DFT results

Experimentally, La2O3 (P-3m1) has a highest zone-centre phonon of 408 cm⁻¹ (single crystal, Raman spectroscopy). With GGA-PBE, we obtain for hexagonal La2O3 (space group P-3m1) (remark: without LO-TO splitting) a top zone-centre optical mode of 427 cm^-1.
Calculations on tetragonal BeSO4 with HSE06@PBE yield a calculated band gap of 8.91 eV.
With DFT-LDA, we obtain for an isolated sheet of Sn2GeSe6 a directionally averaged hole effective mass (harmonic mean) of 0.305 m_e.
Calculations on La6AgIn (space group P-6m2) with MACE-MPA-0 (machine-learned potential) yield an isotropic shear modulus μ (Hill approximation) of 10.40 GPa, a Hill-averaged Young's modulus of 28.41 GPa, a C11 of 47.67 GPa, a C12 of 28.79 GPa, a C13 of 28.53 GPa and a C33 of 52.28 GPa.